Calculated properties

PBE gives Ta2NbV2C5 (Immm) (-1.2% uniaxial strain along [010]) an average volume per atom of 10 Å³ per atom.
MACE-MPA-0 (machine-learned potential) gives Ge2CO6 (C222) an average volume per atom of 13 Å³ per atom.
PBE predicts that TiHgK2Te4 (I-42m) (-4.5% biaxial strain in the (001) plane) has an average volume per atom of 32 Å³ per atom.
PW91 gives CuLi2Cl3 (P-3m1) (at 3 GPa) an average volume per atom of 16 Å³ per atom.
r2SCAN predicts that Ge3C2S2 (P3) (+1% biaxial strain in the (0001) plane) has an average volume per atom of 20 Å³ per atom.
PBEsol gives Cu3Au-type ZnPt3 (+2% uniaxial strain along [001]) an average volume per atom of 15 Å³ per atom. Measurements on unstrained ZnPt3 (Pm-3m) find a volume of 14.75 Å³/atom (diffraction).
PET-OMAD-S (machine-learned potential) predicts that rock-salt TiN (Fm-3m) (+2% biaxial strain in the (110) plane) has an average volume per atom of 10 Å³ per atom. Measurements on unstrained TiN (Fm-3m) find a volume of 9.51 Å³/atom (diffraction).
PBE+D3(BJ) gives SbVSe4 (P-6m2) an average volume per atom of 22 Å³ per atom.
rev-vdW-DF2 predicts that GeSi2C3 (P3m1) has an average volume per atom of 12 Å³ per atom.
MACE-MPA-0 (machine-learned potential) gives ordered GaP0.25As0.25Sb0.5 (Cm) (-3% biaxial strain in the (001) plane) an average volume per atom of 25 Å³ per atom.
PBE+D3(BJ) predicts that Ti2CS2 (I4/mmm) has an average volume per atom of 17 Å³ per atom.
PBE+U predicts that MnRb5Cs3O6 (Cc) has an average volume per atom of 27 Å³ per atom.
PBE+U gives NiRb3Ge2O7 (C2/c) an average volume per atom of 19 Å³ per atom.
LDA gives K (Im-3m) an average volume per atom of 63 Å³ per atom. As measured, it has a volume of 71.77 Å³/atom (66 K, diffraction).
LDA predicts that ZrVC2 (R-3m) (-1.2% uniaxial strain along [11-20]) has an average volume per atom of 10 Å³ per atom.
MS2 predicts that Sn (Pm-3m) has an average volume per atom of 28 Å³ per atom. In the lab, Sn (I41/amd) shows a volume of 27.05 Å³/atom (diffraction).